Calculated properties

r2SCAN gives the (105) Hf2 Zn1 surface [I4/mmm] a surface energy of 1.98 J/m².
r2SCAN gives Hf1 Se6 Zr2 [P-3m1] a shear modulus of 18 GPa and a Young's modulus of 44 GPa.
r2SCAN+rVV10 gives LiAlAs2O7 [C2] a volume of 10.7 Å³ per atom.
HSE06 predicts that Bi3 S6 Sb1 [P2_1/m] has a volume of 27.1 Å³ per atom.
r2SCAN+U gives Bi1 Br1 Cu6 O8 [Fm-3m] a magnetic moment of 0.00 μB per atom.
diffusion Monte Carlo on cohesion (with LDA's fixed nodes) gives zincblende GaP a cohesive energy by diffusion Monte Carlo of 3.67 eV per atom. In the lab, it shows a cohesive energy of 3.61 eV per atom (with the zero-point energy taken out).
derived from G₀W₀@HSE06 predicts that KPrSiS4 [P21] (remark: 4f levels left out) has a widening of HSE06's gap by G0W0 of 1.12 eV.
r2SCAN+rVV10 predicts that Al2 S2 Se1 [Cc] has a formation energy of -1.16 eV per atom.
HSE06 predicts that As1 Cu1 Ga2 S2 [I-4m2] has a theoretical least direct gap of 1.20 eV.
GW (G₀W₀@HSE06) predicts that Cd4 S2 Se1 Te1 [I-4] has a theoretical band gap of 2.10 eV.
r2SCAN gives the (110) Co1 Cu1 La3 surface [P-1] (spin-paired calculation) a work function of 2.63 eV.
r2SCAN+rVV10 gives Se7 Sn5 [C2/m] a magnetic moment of 0.00 μB per atom.
PBEsol predicts that Ce1 H4 Sr1 [P4/mmm] has a largest atomic moment of 0.76 μB, a magnetisation of 0.00 T, a size of the spin polarisation at Fermi level of 0.00 % and a lead of parallel spins over the best other order of -9 meV per magnetic atom.
HSE06 gives H-LaBO3 [P21/m] a theoretical band gap of 6.23 eV.
r2SCAN gives the (210) marcasite FeS2 surface (spin-paired calculation) a surface energy of 1.51 J/m².
r2SCAN gives the (221) V1 W3 surface [Fm-3m] a work function of 4.27 eV.
HSE06 gives cubic double perovskite Ba2CaMoO6 a theoretical band gap of 3.46 eV.
G0W0 with the Bethe-Salpeter equation (from r2SCAN) predicts that La2 Mo1 O6 [I-42m] (remark: estimated for the indirect exciton, with the direct one at 4.66 eV) has a theoretical optical gap by G0W0 and the Bethe-Salpeter equation of 4.43 eV. Experiment gives it a band gap of 3.65 eV (powder, absorption edge from reflection spectrum).
AFQMC on cohesion (against r2SCAN+rVV10) gives Al2 As1 Bi1 [I-42d] a correction by AFQMC to the cohesive energy of -0.06 eV per atom.
an optimally tuned hybrid (PBE-based) gives Zn2Si2As3P [C2] a tuned share of exact exchange at short range of 26.0 % and a spread of the Wannier function that it's tuned on of 3.32 Å².
AFQMC on cohesion (with the RPA's size correction) gives Ag2 Cl3 K1 [P-3m1] a cohesive energy by AFQMC of 2.95 eV per atom and a share of the cohesive energy that comes from correlation of 34 %.
the RPA on a reaction (on r2SCAN's orbitals) gives Al1 H6 Li1 Na2 [Fm-3m] an energy to give off H2 by the RPA of 0.67 eV per molecule.
HSE06 predicts that I2 Sr1 [Pnma] has a theoretical band gap of 4.77 eV.
HSE06 gives 2H-TaSe2 [P6_3/mmc] a theoretical band gap of 0.00 eV. Experimentally, it has a band gap of 0 eV (a metal, no gap).